First-principles data

Task: estimate the DFT (LDA) result for WC-type ZrS (-1% (10-10) biaxial strain).
Answer: atomic volume 16.9 A^3/atom
When unstrained ZrS (P4/nmm) is measured, the volume is 19.88 Å³/atom (diffraction).

Task: estimate the DFT (LDA) result for Hf3NbCN3 in Pmmm.
Answer: atomic volume 11.1 A^3/atom

Q: What does DFT (PBEsol) give for ScZrCu6 in P4/mmm?
A: The atomic volume is 14.3 A^3/atom.

Task: estimate the DFT (LDA) result for GeCu2O4 in Fddd (biaxially strained by +2% in the (110) plane, cell otherwise fixed).
Answer: calculated band gap 0.00 eV

Task: estimate the DFT (PBEsol) result for BeZn4Se5 in I-4.
Answer: static dielectric constant 9.8

Task: estimate the optB88-vdW result for InAl3P3As in P3m1 (remark: doubtful: it includes the strain energy of another functional's geometry).
Answer: ΔEf -0.55 eV per atom

Q: What does DFT (r2SCAN) give for Al3P2Sb in Imm2?
A: The atomic volume is 23.1 A^3/atom.

Q: What does DFT (PBEsol) give for Ba2SrCaTe4 in I4/mmm?
A: The calculated band gap is 1.45 eV.

Q: What does DFT (LDA) give for ZrGaSe in P4/nmm?
A: The density of electronic states g(E) within roughly 0.2 eV on either side of the Fermi level is 0.496 states/eV per atom.

Task: estimate the DFT (PBEsol) result for CaIn2PbBr6 in R3 (+3% strain along the [0001] axis, no transverse cell relaxation).
Answer: energy relative to the unstrained structure 1.925 meV atom⁻¹ and uniaxial stress σ (positive in tension) 0.575 GPa

Task: estimate the PET-OMat-S (machine-learned potential) result for CsLiO in P4/nmm.
Answer: lowest optical-branch frequency at the BZ center (negative for an imaginary mode) 31.45 cm^-1

Task: estimate the DFT (PBEsol) result for K3RbSeTe in R3m (remark: doubtful).
Answer: hole conductivity effective mass (directional harmonic mean) 2.135 m0